{"compound": "tetragonal lead ruthenium niobium oxide (Pb2RuNbO6)", "space_group": "P4/mmm, #123", "method": "DFT (r2SCAN)", "remark": "doubtful: it includes the strain energy of another functional's geometry", "ΔE_f [eV/atom]": -1.8}
{"compound": "orthorhombic intermetallic Fe3CoPt4Mn4", "space_group": "Pmm2, #25", "method": "DFT (PBEsol)", "remark": "doubtful: it includes the strain energy of another functional's geometry", "ΔE_f [eV/atom]": 0.0}
{"compound": "tetragonal Na4ReN2S", "space_group": "P4/mmm, #123", "method": "SCAN", "remark": "doubtful: it includes the strain energy of another functional's geometry", "ΔE_f [eV/atom]": -0.5}
{"compound": "MgSnAs2", "space_group": "P3m1", "method": "PBE+D3", "remark": "doubtful: it includes the strain energy of another functional's geometry", "ΔE_f [eV/atom]": -0.3}
{"compound": "monoclinic GaInB2N4", "space_group": "P2/m, #10", "method": "AM05", "remark": "doubtful: it includes the strain energy of another functional's geometry", "ΔE_f [eV/atom]": -0.3}
{"compound": "orthorhombic intermetallic Fe3Co2Pd", "space_group": "Cmmm, #65", "method": "rSCAN", "remark": "doubtful: it includes the strain energy of another functional's geometry", "ΔE_f [eV/atom]": -0.1}
{"compound": "InSbSTe2", "space_group": "R3m", "method": "DFT (r2SCAN)", "remark": "doubtful: it includes the strain energy of another functional's geometry", "ΔE_f [eV/atom]": -0.3}
{"compound": "Nb4AsP3", "space_group": "Pmm2", "method": "DFT (PBEsol)", "ΔE_f [eV/atom]": -1.0}
{"compound": "orthorhombic Zr2TiSiO8", "space_group": "Cmmm, #65", "method": "DFT (r2SCAN)", "ΔE_f [eV/atom]": -3.3}
{"compound": "rhombohedral silver copper iodide (Ag3CuI4)", "space_group": "R-3m, #166", "method": "DFT (PBE)", "ΔE_f [eV/atom]": -0.2}
{"compound": "orthorhombic KCNTe", "space_group": "Pbcm, #57", "method": "LAK", "ΔE_f [eV/atom]": -0.3}
{"compound": "monoclinic TaW3Se6Te2", "space_group": "Pm, #6", "method": "DFT (PBE)", "remark": "doubtful: it includes the strain energy of another functional's geometry", "ΔE_f [eV/atom]": -0.4}
{"compound": "rhombohedral manganese iron chromium oxide (Mn3FeCr2O8)", "space_group": "R-3m, #166", "method": "PBE+U", "ΔE_f [eV/atom]": -1.9}
{"compound": "AgInNCl", "space_group": "R3m", "method": "optB88-vdW", "ΔE_f [eV/atom]": -0.2}
{"compound": "TaW", "space_group": "Cmmm", "method": "PET-OMat-S (machine-learned potential)", "ΔE_f [eV/atom]": -0.1}
{"compound": "Sr2TiPbO6", "space_group": "P4/mmm", "method": "DFT (r2SCAN)", "remark": "doubtful: it includes the strain energy of another functional's geometry", "ΔE_f [eV/atom]": -2.6}
{"compound": "hexagonal intermetallic LiIn7", "space_group": "P-6m2, #187", "method": "DFT (PBEsol)", "ΔE_f [eV/atom]": 0.0}
{"compound": "triclinic indium gallium aluminum antimonide (InGaAlSb3)", "space_group": "P1, #1", "system": "P1 order with 62% unlike pairs", "method": "PET-OMAD-S (machine-learned potential)", "ΔE_f [eV/atom]": -0.1}
{"compound": "hexagonal europium mercury oxide (EuHgO2)", "space_group": "P6_322, #182", "method": "PBE+U", "ΔE_f [eV/atom]": -1.9}
{"compound": "rock-salt GaP", "space_group": "Fm-3m, #225", "lab value": "GaP (F-43m): formation enthalpy -103 kJ/mol, or -0.535 eV per atom (from red phosphorus, at 298 K, by solution calorimetry in liquid tin)", "method": "DFT (PBEsol)", "ΔE_f [eV/atom]": -0.1}
{"compound": "monoclinic yttrium gallium aluminum nitride (YGaAl2N4)", "space_group": "P2/m, #10", "method": "SevenNet-l3i5 (machine-learned potential)", "ΔE_f [eV/atom]": -0.9}
{"compound": "rhombohedral Cd2Hg6SeSTe6", "space_group": "R3m, #160", "method": "DFT-LDA", "remark": "doubtful: it includes the strain energy of another functional's geometry", "ΔE_f [eV/atom]": -0.2}
{"compound": "Te2SiO6", "space_group": "P21/c", "method": "SevenNet-l3i5 (machine-learned potential)", "ΔE_f [eV/atom]": -1.5}
{"compound": "tetragonal FeRe2CSn", "space_group": "P4/mmm, #123", "method": "revPBE", "remark": "not the ground state; doubtful: it includes the strain energy of another functional's geometry", "ΔE_f [eV/atom]": 0.4}
{"compound": "orthorhombic AlBSb2", "space_group": "Pmma, #51", "method": "DFT-LDA", "remark": "doubtful: it relaxed to a cell whose proportions differ from the given one's by over 8%", "ΔE_f [eV/atom]": 0.7}
{"compound": "tetragonal barium iron tin oxide (Ba2FeSnO6)", "space_group": "P4/mmm, #123", "method": "DFT-LDA", "remark": "doubtful: it includes the strain energy of another functional's geometry", "ΔE_f [eV/atom]": -2.6}
{"compound": "monoclinic In4ClSe2S", "space_group": "Cm, #8", "method": "DFT (PBE)", "ΔE_f [eV/atom]": -0.4}
{"compound": "hexagonal titanium germanide (TiGe2)", "space_group": "P6/mmm, #191", "method": "DFT (PBE)", "ΔE_f [eV/atom]": -0.1}
{"compound": "rhombohedral RbLiTaNbO6", "space_group": "R3m, #160", "method": "MACE-MPA-0 (machine-learned potential)", "ΔE_f [eV/atom]": -2.6}
{"compound": "InGa3O6", "space_group": "Cm", "method": "SCAN", "remark": "doubtful: it includes the strain energy of another functional's geometry", "ΔE_f [eV/atom]": -2.0}
{"compound": "trigonal Zn4SSe2Te", "space_group": "P3m1, #156", "method": "MACE-MPA-0 (machine-learned potential)", "ΔE_f [eV/atom]": -0.7}
{"compound": "monoclinic zirconium tungsten nitride (Zr5WN6)", "space_group": "C2/m, #12", "method": "MACE-MPA-0 (machine-learned potential)", "ΔE_f [eV/atom]": -1.5}